Calculated properties

ordered In0.75Ga0.25P in P-43m by r²SCAN -> E_form -0.39 eV per atom
Ba8Pt5 in R-3m by r²SCAN -> E_form -0.76 eV per atom
Sc4NiCd in F-43m by r²SCAN -> E_form -0.31 eV per atom
AgCu2Y6 in Immm by r²SCAN -> E_form -0.15 eV per atom
O32PdSc15Zn8 in C2/m by HSE06 -> E_form -2.92 eV per atom
Ag3Sb4Te8 in R-3m by r2SCAN+rVV10 -> E_form -0.10 eV per atom
Ga3O14SbSi2Sr3 in P321 by r²SCAN -> E_form -2.71 eV per atom
Ge8Mn2Nb9 in Pnma by r²SCAN -> E_form -0.43 eV per atom
ordered Mg1.5Zn0.5Au in Cmmm by r²SCAN -> E_form -0.45 eV per atom
K2Se3Sn in P21/c by r²SCAN -> E_form -1.06 eV per atom
Br2Hg5 in C2/c by r2SCAN+rVV10 -> E_form -0.24 eV per atom
pyrite-type GeN2 in Pa-3 by r2SCAN+rVV10 -> E_form 0.09 eV per atom
LaScSe3 in Pnma by HSE06+D3 -> E_form -2.21 eV per atom
NaAg2 in Fd-3m by r²SCAN -> E_form -0.07 eV per atom
GeTa2 in I4/mmm by r²SCAN -> E_form -0.18 eV per atom
CuPtS3Sb in P212121 by HSE06 -> E_form -0.44 eV per atom
AlBiCdTe in R3m by r2SCAN+rVV10 -> E_form -0.25 eV per atom
PrOS in Cmce by r²SCAN -> E_form -2.77 eV per atom
Si4Ti5 in P41212 by r²SCAN -> E_form -0.82 eV per atom; vs observed: formation enthalpy -707 kJ/mol (direct reaction calorimetry)
CdC5N4H5Cl3 in P21/c by r2SCAN+rVV10 -> E_form -0.36 eV per atom
Yb5Si3 in I4/mcm by r²SCAN -> E_form -0.66 eV per atom; vs observed: Yb5Si3 (P63/mcm): formation enthalpy -386.4 kJ/mol, or -0.5006 eV/atom (298 K, Knudsen effusion mass spectrometry and weight loss)
B2AsP in I-42d by r2SCANh -> E_form -0.30 eV per atom
cubic perovskite SrTaO3 in Pm-3m by r²SCAN -> E_form -3.12 eV per atom
V16SbSe15 in Cm by r²SCAN -> E_form -0.98 eV per atom
Cu8In7S8Se8V in C2 by r2SCANh -> E_form -0.67 eV per atom
B2 AuSc by r2SCAN+rVV10 -> E_form -0.85 eV per atom; vs observed: formation enthalpy -152 kJ/mol, or -0.789 eV/atom
orthorhombic FeNdO3 by r2SCAN+U+rVV10 -> E_form -2.82 eV per atom; vs observed: formation enthalpy -1358 kJ/mol (298.15 K, solid-state electrochemical cells and DSC)
Fe3Zr in P63/mmc by r²SCAN -> E_form -0.13 eV per atom
CMg32Si15 in Im-3m by r2SCANh -> E_form -0.16 eV per atom
In2BiS in I41/amd by r2SCAN+rVV10 -> E_form -0.29 eV per atom
CoGa35N36 in P3m1 by r2SCANh -> E_form -0.64 eV per atom
SiTaZr in I4/mmm by PBEsol -> E_form -0.77 eV per atom